DFT results

## cubic perovskite CsPbF₃
GGA-PBEsol results
mean electron effective mass: 0.41 m_e

## ordered Si₀.₅Ge₀.₅ in P3m1
GGA-PBE results
lattice constant a: 3.971 Å
lattice constant c: 9.711 Å
density: 3.784 g/cm³
mean distance to the nearest neighbour: 2.407 Å
shortest distance from Si to another atom: 2.362 Å

## hcp Mg, pressurized to 8 GPa
r²SCAN results
lowest optical phonon at the zone centre (negative if imaginary): 156.5 cm⁻¹

## sulphotsumoite (Bi₃Te₂S), -0.8% isotropic strain within the (0001) plane
PBE+D3(BJ) results
remark: without LO-TO splitting
highest zone-center phonon frequency: 212 cm-1

## hexagonal close-packed Ni, +1.5% isotropic strain within the (0001) plane
rSCAN results
net magnetic moment: 0.67 μB/atom
lab value: unstrained Ni (fcc): saturation moment per atom = 0.62 μB (total moment, extrapolated to 0 K, spontaneous magnetisation)

## Ni₂PtPd in Pmmm
rSCAN results
net magnetic moment: 0.60 μB/atom

## gamma-Ge₃N₄ in Fd3̄m
HSE06@PBE results
calculated band gap: 3.08 eV

## SrSc₂HfO₆ in Imm2, -1.5% isotropic strain within the (001) plane
MACE-MPA-0+D3(BJ) (machine-learned potential) results
energy relative to the unstrained cell: 3.893 meV/atom
mean in-plane stress, positive in tension: -3.340 GPa

## MgHgSe2 in P3m1
HSE06 results
calculated band gap: 1.19 eV

## NaPd₃ in I4/mmm, +3% isotropic strain within the (001) plane
GGA-PBEsol results
volume: 15.6 Å³/atom

## TiMoC in P3m1
MACE-MPA-0 (machine-learned potential) results
volume: 12.3 Å³/atom

## L21 Co₂FeAl
vdW-DF-cx results
remark: doubtful
density of states within about 0.2 eV of the Fermi level: 0.277 states/eV per atom
spin polarisation near the Fermi level: 60.44 %

## Cd2Zn8S8TeSe in Pm, +1.5% uniaxial strain along [100]
PET-OMat-S (machine-learned potential) results
volume: 22.7 Å³/atom

## cotunnite-type BaCl₂
LDA results
volume: 27.1 Å³/atom
lab value: volume = 29.24 Å³/atom (diffraction)

## Pb₃F₅I in Cmc2₁, +3.6% [010]/[100] shear strain
r²SCAN results
hole mass (harmonic mean over directions): 1.419 m_e
energy relative to the unstrained cell: 0.384 meV/atom
shear stress: 0.242 GPa

## Ga2PAs in Cm, -3% biaxial strain in the (100) plane
GGA-PBEsol results
mean electron effective mass: 0.34 m_e

## TaWMo₂Si₈ in I4̄m2, +1% isotropic strain within the (001) plane
GGA-PBE results
strain normal to the (001) plane: -0.378 %

## Ga₂AlNAs₂ in Cm
vdW-DF-cx results
volume: 18.8 Å³/atom

## MgCdZn2Te4 in Pm
GGA-PBEsol results
remark: without LO-TO splitting
highest zone-center phonon frequency: 266 cm-1

## YScInN₃ in P3m1
PET-OMAD-S (machine-learned potential) results
lowest optical phonon at the zone centre (negative if imaginary): 106.7 cm⁻¹

## ordered CdSe₀.₅Te₀.₅ in P6̄m2, pressurized to 6 GPa
GGA-PBEsol results
calculated band gap: 0.00 eV

## Ag2IBr in Imm2
PET-OMAD-S (machine-learned potential) results
volume: 24.9 Å³/atom

## NiAg₁₁Sn₃Sb in Pm, -3% isotropic strain within the (100) plane
GGA-PBEsol results
volume: 17.5 Å³/atom

## FeCo7 in P4/mmm
GGA-PBEsol results
volume: 10.5 Å³/atom

## C15 CaAl₂ in Fd3̄m, +3% isotropic strain within the (001) plane
PET-OMAD-S (machine-learned potential) results
energy relative to the unstrained cell: 12.27 meV/atom
mean in-plane stress, positive in tension: 2.025 GPa

## GaAlN2 in P3m1, -1.5% biaxial strain in the (11-20) plane
GGA-PBE results
mean electron effective mass: 0.23 m_e

## 2H-Au, (112̄0) plane strained biaxially by +1.6%, remaining dimensions unchanged
LDA results
remark: doubtful
density of states within about 0.2 eV of the Fermi level: 0.318 states/eV per atom

## MnP-type NiSi in Pnma, (001) plane strained biaxially by -1.5%, remaining dimensions unchanged
GGA-PBEsol results
calculated band gap: 0.00 eV
lab value: unstrained NiSi (Pnma): band gap = 0 eV (a metal, no gap)

## K₂HgO₂ in I4/mmm, -1% isotropic strain within the (110) plane
HSE06@PBE results
calculated smallest direct gap: 3.864 eV

## Ga5Al3N8 in Cm, +1% uniaxial strain along [001]
PET-OMat-S (machine-learned potential) results
energy relative to the unstrained cell: 0.941 meV/atom
uniaxial stress, positive in tension: 2.646 GPa

## CdPtBr₆ in R3̄m
PET-MAD-S 1.6+D3(BJ) (machine-learned potential) results
volume: 35.5 Å³/atom

## GaTe, sheet, +2% biaxial strain in its plane
GGA-PBEsol results
remark: without LO-TO splitting
highest zone-center phonon frequency: 282 cm-1